Calculated properties

Mg2Sn2GeO8 [C2/m] by LC-ωPBE => theoretical largest gap near EF 9.758 eV, theoretical gap between the highest occupied and lowest unoccupied levels 9.758 eV
K2LiAs [Cmcm] by GGA-PBEsol => theoretical largest gap near EF 0.711 eV, theoretical gap between the highest occupied and lowest unoccupied levels 0.711 eV
orthorhombic Al6As5Sb [Pmm2, no. 25], neutral Sb self-interstitial, 48-atom cell by DFT-LDA => theoretical largest gap near EF 0.333 eV, theoretical gap between the highest occupied and lowest unoccupied levels 0.000 eV
orthorhombic CsCaBr3 (cesium calcium bromide) [Cmcm, no. 63], Rb at the Cs position, 1 in 6 by DSH (remark: doubtful: the step to a band edge, which was taken from another method's bands, may not hold here) => theoretical largest gap near EF 7.248 eV, theoretical gap between the highest occupied and lowest unoccupied levels 7.248 eV
monoclinic FePO4 (iron phosphate) [C2, no. 5] by HSE => theoretical largest gap near EF 4.322 eV, theoretical gap between the highest occupied and lowest unoccupied levels 4.322 eV, maximum local spin moment 4.197 Bohr magnetons [lab value: FePO4 (Pnma): ordered moment = 4.15 μB (for Fe, at 2 K, by neutron diffraction, on a powder)]
tetragonal beryllium gallium aluminum telluride (BeGaAlTe4) [I-4, no. 82], neutral Ga-on-Al antisite, 35-atom cell by GGA-PBEsol => theoretical largest gap near EF 0.839 eV, theoretical gap between the highest occupied and lowest unoccupied levels 0.839 eV
orthorhombic HgS3Se3Zn5 [Pmm2, no. 25], N at the S position (site 2 of 3), 1 in 6 by DFT-LDA => theoretical largest gap near EF 1.034 eV, theoretical gap between the highest occupied and lowest unoccupied levels 0.000 eV
rhombohedral sodium iridium sulfide (NaIrS2) [R-3m, no. 166], Sb at the S position, 1 in 26 by GGA-PBEsol => theoretical largest gap near EF 0.896 eV, theoretical gap between the highest occupied and lowest unoccupied levels 0.000 eV
fergusonite lutetium niobate, Ge at the Nb position, 1 in 4 by r²SCAN => theoretical largest gap near EF 3.984 eV, theoretical gap between the highest occupied and lowest unoccupied levels 0.000 eV
BaV3O8 [P21/m] by HSE (remark: doubtful) => theoretical largest gap near EF 2.797 eV
orthorhombic mercury zinc telluride (HgZn3Te4) [Pmn21, no. 31], S at the Te position (site 1 of 3), 1 in 16 by DSH => theoretical largest gap near EF 1.831 eV, theoretical gap between the highest occupied and lowest unoccupied levels 1.831 eV
rhombohedral Bi2GeTe4 [R-3m, no. 166] by r2SCANh => theoretical largest gap near EF 1.128 eV, theoretical gap between the highest occupied and lowest unoccupied levels 1.128 eV [lab value: band gap = 0.18 eV]
α-PbO2-type GeO2 [Pbcn] by DD-PBE0 => theoretical largest gap near EF 4.651 eV, theoretical gap between the highest occupied and lowest unoccupied levels 4.651 eV [lab value: GeO2 (rutile, P42/mnm): band gap = 4.68 eV]
trigonal scandium gallium aluminum nitride (Sc3Ga2Al3N8) [P3m1, no. 156], neutral Al-site vacancy (site 3 of 3), 64-atom cell by DFT-LDA (remark: doubtful: the moment doesn't fit the electron count, so bands are partly filled on this k-mesh) => theoretical largest gap near EF 1.536 eV, theoretical gap between the highest occupied and lowest unoccupied levels 0.000 eV
monoclinic scandium copper indium oxide (ScCu4In3O8) [P2/m, no. 10], neutral In-site vacancy (site 2 of 3), 32-atom cell by HSE => theoretical largest gap near EF 0.748 eV, theoretical gap between the highest occupied and lowest unoccupied levels 0.000 eV, total magnetic moment per cell 3 Bohr magnetons, maximum local spin moment 0.360 Bohr magnetons
α-GeO8P2Sr, neutral H in an interstitial position, 48-atom cell by DD-PBE0 (remark: doubtful) => theoretical largest gap near EF 3.617 eV
HfZrPtSe6 [Cm], Cr substituting for Pt, 25% Cr by DD-r2SCANH (remark: doubtful: the moment doesn't fit the electron count, so bands are partly filled on this k-mesh) => theoretical largest gap near EF 0.943 eV, theoretical gap between the highest occupied and lowest unoccupied levels 0.000 eV, total magnetic moment per cell 2.5 Bohr magnetons, maximum local spin moment 3.019 Bohr magnetons
SnSi3 [P-4m2], neutral Sn-on-Si antisite (site 3 of 5), 24-atom cell by HSE => theoretical largest gap near EF 0.538 eV, theoretical gap between the highest occupied and lowest unoccupied levels 0.538 eV
rhombohedral scandium gallium oxide (ScGaO3) [R3, no. 146], neutral Ga-on-Sc antisite (site 1 of 2), 40-atom cell by r²SCAN => theoretical largest gap near EF 4.513 eV, theoretical gap between the highest occupied and lowest unoccupied levels 4.513 eV
MoS2Te2W, neutral S-site vacancy (next to 2 Mo and 1 W) in a sheet, 36-atom cell by HSE12s => theoretical largest gap near EF 1.005 eV, theoretical gap between the highest occupied and lowest unoccupied levels 1.005 eV
8H-silicon carbide [P63mc, no. 186], O at the C position (site 3 of 4), 3.12% O by DD-RSH-CAM => theoretical largest gap near EF 1.094 eV, theoretical gap between the highest occupied and lowest unoccupied levels 1.094 eV, total magnetic moment per cell 0.000 Bohr magnetons, maximum local spin moment 0.000 Bohr magnetons [lab value: undoped SiC (8H, P63mc): band gap = 2.86 eV (indirect, exciton gap)]
orthorhombic calcium bismuth oxide (Ca2Bi2O7) [Imma, no. 74], Ti at the Bi position (site 2 of 2), 1 in 8 by HSE => theoretical largest gap near EF 1.388 eV, theoretical gap between the highest occupied and lowest unoccupied levels 0.566 eV, total magnetic moment per cell 1 Bohr magnetons, maximum local spin moment 0.239 Bohr magnetons
monoclinic BrCl2Cs4H [P2/m, no. 10], Rb at the Cs position (next to 2 Br, 3 Cl and 1 H), 1 in 16 by HSE => theoretical largest gap near EF 4.228 eV, theoretical gap between the highest occupied and lowest unoccupied levels 4.228 eV
tungsten molybdenum selenide (W2Mo3Se10), 2D slab by r²SCAN => theoretical largest gap near EF 1.548 eV, theoretical gap between the highest occupied and lowest unoccupied levels 1.548 eV
SrCaSiO4 [P21/m], Sb substituting for Si, 1 in 4 by HSE => theoretical largest gap near EF 2.219 eV, theoretical gap between the highest occupied and lowest unoccupied levels 1.909 eV, total magnetic moment per cell 1 Bohr magnetons, maximum local spin moment 0.227 Bohr magnetons
tetragonal CaCsF2H [P4/mmm, no. 123], Rb at the Cs position, 1 in 8 by DSH => theoretical largest gap near EF 7.492 eV, theoretical gap between the highest occupied and lowest unoccupied levels 7.492 eV
rhombohedral Li2PbF6 (lithium hexafluoroplumbate) [R3, no. 146], neutral F-site vacancy (site 2 of 2), 36-atom cell by RS-DDH (remark: doubtful) => theoretical largest gap near EF 3.990 eV
In4GaPAs4 [Cm], Sb substituting for As (site 4 of 4), 25% Sb by HSE => theoretical largest gap near EF 0.409 eV, theoretical gap between the highest occupied and lowest unoccupied levels 0.409 eV
Mg2AgInTe4 [I-42m] by DD-PBE0 => theoretical largest gap near EF 2.073 eV, theoretical gap between the highest occupied and lowest unoccupied levels 2.073 eV
tetragonal silver copper indium telluride (Ag3CuIn4Te8) [P-4, no. 81], Cd at the In position (site 2 of 3), 1 in 8 by HSE => theoretical largest gap near EF 0.939 eV, theoretical gap between the highest occupied and lowest unoccupied levels 0.000 eV
orthorhombic F7IPb4 [Cmcm, no. 63] by HSE => theoretical largest gap near EF 3.832 eV, theoretical gap between the highest occupied and lowest unoccupied levels 3.832 eV
triclinic barium gallium tin phosphide (Ba2GaSnP) [P-1, no. 2] by HSE => theoretical largest gap near EF 0.276 eV, theoretical gap between the highest occupied and lowest unoccupied levels 0.276 eV